DFT results

According to r2SCAN+rVV10, gamma-CuI in F-43m has a bulk modulus of 47 GPa. In experiments on CuI (F-43m), the bulk modulus is 36.6 GPa (powder, high-pressure neutron diffraction).
At the r2SCAN+U level, pyrochlore-type tungsten(VI) oxide shows a bulk modulus of 138 GPa. When WO3 (P21/c) is measured, the bulk modulus is 27 GPa.
According to r2SCAN, Nb3W in #71 has a bulk modulus of 202 GPa.
At the r2SCAN level, barium tellurite (BaTeO3) in #76 shows a bulk modulus of 32 GPa.
At the r2SCAN+rVV10 level, RbPrCdSe3 in #63 shows a bulk modulus of 25 GPa.
At the r2SCAN+rVV10 level, Be2NOF5 in P212121 shows a bulk modulus of 28 GPa.
According to r2SCAN+rVV10, PrTbTe2 in #166 has a bulk modulus of 67 GPa.
According to r2SCAN+rVV10, CaCdO2 in R-3m has a bulk modulus of 135 GPa.
According to r2SCAN, Ga7N6 in R3m has a bulk modulus of 174 GPa.
According to r2SCAN+rVV10, ZrCoBe in P63/mmc has a bulk modulus of 127 GPa.
According to r2SCAN, NaBiMo2O6 in #225 has a bulk modulus of 202 GPa.
At the PBEsol level, MnBe3 in #221 shows a bulk modulus of 161 GPa.